Simulation summary

DFT (PBEsol) gives a neutral La vacancy (V_La) (site 4 of 5) in tetragonal MgLa12In3 (P4/mmm) (relative to the pure elements, supercell of 32 atoms) a defect formation enthalpy ΔHf of 1.44 eV. HISS predicts that the orthorhombic Fr4RbBr5 (010) surface (Immm) (10.9 Å slab) has a computed energy band gap of 5.41 eV. r2SCAN+D3(BJ) predicts that a sheet of YFBr2 (Immm) (1 layer) has an EA of 3.52 eV. HSE06 hybrid DFT predicts that the orthorhombic Ba3Rh (100) surface (Cmcm) (10.6 Å slab) has a computed energy band gap of 0.00 eV. PBEsol+DMFT predicts that Al substituting for Ni (Al_Ni) (9-fold site) in trigonal GdNiZn (P31m) (site fraction 1/9) has a max. long-lived d moment (PM state) of 0.041 μ_B and a largest instantaneous d-electron local moment of 0.987 μ_B. r2SCAN+D3(BJ) predicts that W substituting for Ga (W_Ga) in chalcopyrite AgGaS2 (I-42d) (site fraction 1/10) has a net spin magnetic moment per cell of 1 μ_B and a largest local magnetic moment (spin contribution) of 0.533 μ_B. WC gives the (100) surface of Ti2PtSi2 (P4/mbm) (15.4 Å film) an electronic DOS in a window of about ±0.2 eV centered on the Fermi energy of 0.715 states/eV per atom. DFT (PBEsol) gives Co substituting for Ru (Co_Ru) in cubic MnRu2As (Fm-3m) (site fraction 1/16) an a of 5.945 Å, a mean dopant-site bond length (CN = 8) of 2.532 Å and a change in average atomic volume of -0.641 %. vdW-DF-cx gives hexagonal Al3PAs2 (P6_3mc) a computed direct gap Eg,dir of 1.877 eV. HSE06 hybrid DFT gives tetragonal K2AsOF5 (I4mm) a formation enthalpy of -2.43 eV per atom. HSE06 hybrid DFT predicts that a neutral Hg-on-Zn antisite defect (Hg_Zn) (site 2 of 4) in monoclinic HgZn4S2Te3 (Cm) (relative to the pure elements, supercell of 30 atoms) has a defect formation enthalpy ΔHf of 1.01 eV. DFT-LDA gives Co substituting for Zn (site 1 of 2) in Zn3V2O8 (Cmce) (1 in 6) a computed HOMO-LUMO gap of 0.000 eV. PET-OMat-S (machine-learned potential) gives a neutral Sn vacancy in Sc10Sn3Sb3 (P-62m) (32-atom cell, from the pure elements) a defect formation enthalpy ΔHf of 3.20 eV. r2SCAN meta-GGA predicts that a neutral Al-on-Ta antisite defect (Al_Ta) (next to 3 Al, 3 Fe, 9 Mn and 1 Ta) in trigonal Ta3Mn7FeAl (P3m1) (36-atom supercell) has an electronic DOS in a window of about ±0.4 eV centered on the Fermi energy of 0.902 states/eV per atom, a spin polarization around the Fermi energy of 20.66 % and a largest local magnetic moment (spin contribution) of 2.299 μ_B. HSE06 hybrid DFT predicts that the (11-20) surface of ScS (P63/mmc) (5.4 Å film) has a computed energy band gap of 0.00 eV. When bulk ScS (Fm-3m) is measured, the band gap is 0 eV (metallic, no gap). HSE06 hybrid DFT gives a (100) slab of Zr3Ga3Al (about 10 Å thick, orientation given in the ordered crystal's axes, with cadmium in place of the outermost aluminum) an electronic DOS in a window of about ±0.2 eV centered on the Fermi energy of 0.428 states/eV per atom.